Ba2SbZnN (space group P4/mmm) by r²SCAN -> formation energy -0.35 eV/atom
Al3InS6 (space group R3) by PBEsol -> lowest zone-center optical phonon frequency (negative if imaginary) 101.7 1/cm, ε∞ (isotropic average) 7.894, direction-averaged n(0) 2.809, optical anisotropy Δn (ne − no) 0.014
ScZrRuCu (space group F-43m) by sX-LDA -> density of states N(E) averaged over approximately EF ± 0.2 eV 0.514 states/eV per atom
SnSiO4 (space group Cmmm), shear strain of +4.5% between the [001] and [010] directions by r²SCAN (remark: without LO-TO splitting) -> highest Γ-point phonon frequency 860 1/cm
BaSn2O3 (space group Imma) by DSH -> calculated VBM–CBM gap 1.68 eV
COTe (space group R3m) by rev-vdW-DF2 -> lowest zone-center optical phonon frequency (negative if imaginary) 82.24 1/cm
YAg3P (space group P4mm) by PBEsol -> formation energy -0.41 eV/atom
Rb3AuSeS (space group R3c) by r²SCAN -> static dielectric constant κ 6.3
Sr4NiPtCu2P4 (space group Imm2) by r2SCAN-L -> V/N 20.9 A^3/atom
MgZn4SeTe4 (space group Imm2), [001] axis strained uniaxially by -1.2% by PBEsol -> E_strained − E_unstrained 0.473 meV atom⁻¹, σ (uniaxial, tension positive) -0.448 GPa
ZrCuIn5 (space group P4/mmm) by PET-MAD-S 1.6 (machine-learned potential) -> formation energy -0.16 eV/atom
MgZn3S2Te2 (space group C2), [100] axis strained uniaxially by -1.6% by r²SCAN (remark: without LO-TO splitting) -> highest Γ-point phonon frequency 350 1/cm
Sc6Ni2PdZn3 (space group Cmmm) by PBEsol -> bulk modulus 99 GPa
YPb2 (space group Cmcm), under biaxial strain of +0.75% in the (100) plane by HSE06 -> V/N 28.5 A^3/atom; vs experiment: unstrained YPb2 (Cmcm): volume 27.77 Å³/atom (diffraction)
MgSnTe2 (space group R-3m) by WC -> density of states N(E) averaged over approximately EF ± 0.2 eV 0.055 states/eV per atom
Fe3Pt2Ni (space group P4/mmm) by optPBE-vdW -> net magnetic moment μ 1.62 Bohr magnetons per atom
Sr2Ca2Mg2As3P (space group Cm) by r²SCAN -> conduction-band effective mass 0.35 m_0
YTi2Al9 (space group P-3m1) by PBEsol -> V/N 16.5 A^3/atom
ZrGe (space group P63/mmc) by PBEsol -> formation energy -0.62 eV/atom
Si2GeSn (space group Cm), -1.5% uniaxial deformation along [010], cell otherwise fixed by PET-OMAD-S (machine-learned potential) (remark: without LO-TO splitting) -> highest Γ-point phonon frequency 437 1/cm
Co5Pt (space group Cmmm) by PBEsol -> longitudinal sound velocity vl (polycrystalline) 5.768 km/s, polycrystalline shear wave velocity 3.115 km/s, elastic-constant Debye temperature TD 461.3 K
spinel CdAl2O4 (space group Fd-3m) by PBEsol -> lowest zone-center optical phonon frequency (negative if imaginary) 136.5 1/cm, ε∞ (isotropic average) 3.769, direction-averaged n(0) 1.941, optical anisotropy Δn (ne − no) 0.000
Y2CS (space group R3m) by r²SCAN -> V/N 19.2 A^3/atom
Au3In (space group Pmmn), +0.75% biaxial strain in the (001) plane by HSE06 -> V/N 18.5 A^3/atom; vs experiment: unstrained Au3In (Pmmn): volume 17.98 Å³/atom (diffraction)